Computed values

[HSE06@PBE] BaSnS2, (010) film, about 12 Å thick, with Ca for the outermost Ba: calculated smallest direct gap = 2.488 eV
[DFT (PBEsol)] HfZrGe2O8 (I-4), P substituting for O (site 1 of 2), 1 in 16: net spin moment of the cell = 0.999 μB, largest spin moment on one atom = 0.128 μB
[DFT-LDA] MgInAlO4 (R3m), Sc substituting for Mg, 1 in 4 (remark: doubtful: it includes the strain energy of another functional's geometry): substitution energy = -0.98 eV
[MEAM (force field)] (10-10) CoNi surface (R-3m, #166), t_film = 5.6 Å: surface energy = 1.96 J/m²
[PBE+D3] (001) AuCuSn2 surface (Pnnm, #58), t_film = 8.6 Å: work function = 4.47 eV
[DFT-LDA] (11-20) TaMoCN surface (P3m1, #156), t_film = 8.8 Å (remark: doubtful): density of states within about 0.2 eV of the Fermi level = 0.371 states/eV per atom
[DFT (PBE)] ordered Hf0.5Zr0.5SiO4 (I-4m2, #119), neutral vacant oxygen site (Va_O) (site 2 of 2), 36-atom simulation cell, with respect to the elemental phases (remark: doubtful: it includes the strain energy of another functional's geometry): formation energy = 5.29 eV
[optB88-vdW] Sn3S2Se4 (Cm, #8), two-dimensional (2D) nanosheet, layer count 1 (remark: doubtful): ionization potential = 6.17 eV
[DFT-LDA] MoIrCuAl6 (Cm, #8), lithium on the copper site (Li_Cu), 1 in every 4 substituted: lattice constant a = 5.666 Å, lattice constant b = 5.662 Å, lattice constant c = 9.740 Å, mean distance from the doped site to its 8 nearest neighbours = 2.583 Å, change in volume per atom = 0.859 %
[DFT (PBEsol)] beta-MoGe2 (I4/mmm, #139): volume = 14.8 Å³ per atom [lab value: MoGe2 (Pnma): volume = 15.65 Å³/atom (diffraction)]
[PBE+D3(BJ)] PbSiN2 (P3m1, #156), two-dimensional (2D) nanosheet, layer count 1 (remark: doubtful): ionization potential = 5.97 eV
[PBE+D4] CaMgH4 (P21/m, #11): hole mass (harmonic mean over directions) = 1.054 m_e
[DFT (PBE)] Hf2Zr2SiN3 (C2/m, #12) (remark: doubtful: the cells may differ in a second way, such as a distortion that only some of them made, so their differences needn't come from the stated change): density of states within about 0.4 eV of the Fermi level = 0.420 states/eV per atom
[PBE0@PBE] (11-20) InGaAlN3 surface (P3m1, #156), t_film = 9.9 Å: calculated band gap = 2.61 eV
[MACE-MPA-0 (machine-learned potential)] ordered Mg0.5Zn0.5Te (Pmn21, #31): volume = 32.3 Å³ per atom
[DFT-LDA] D023 ZrAl3 (I4/mmm), neutral Al vacancy (site 1 of 3), 40-atom cell, Al-rich (remark: doubtful: it includes the strain energy of another functional's geometry): formation energy = 2.15 eV
[r2SCAN meta-GGA] (10-10) InGa2P3 surface (P63mc, #186), t_film = 3.4 Å: ionization potential = 5.52 eV
[revPBE+D3] ordered Cd0.4Zn0.6S0.8Te0.2 (R3m, #160) (remark: doubtful: it includes the strain energy of another functional's geometry): formation energy = -0.67 eV per atom
[HSE06@PBE] Zn6S2Se3Te (P3m1, #156): calculated widest gap near the Fermi level = 1.205 eV, calculated gap between filled and empty levels = 1.205 eV
[DFT (PBEsol)] NiIrGe (P4/nmm): lattice constant a = 3.585 Å, lattice constant c = 6.093 Å, density = 13.72 g/cm³, mean distance to the nearest neighbour = 2.391 Å, shortest distance between two atoms = 2.382 Å
[DFT (PBE)] (11-20) ZrMoN2 surface (P-6m2, #187), t_film = 8.8 Å (remark: doubtful: it includes the strain energy of another functional's geometry): surface energy = 2.01 J/m²
[DFT (PBEsol)] FePdNi (Imm2), (010) surface, 5.3 Å film: surface energy = 2.44 J/m²
[SevenNet-0 (machine-learned potential)] WSiC2 (P63mc, #186), neutral tungsten-on-silicon antisite (W_Si), 32-atom simulation cell, with respect to the elemental phases: formation energy = 1.10 eV
[HSE06@PBE] GaAlPSb (Pmm2), neutral P-on-Ga antisite, 32-atom cell: calculated widest gap near the Fermi level = 0.670 eV, calculated gap between filled and empty levels = 0.670 eV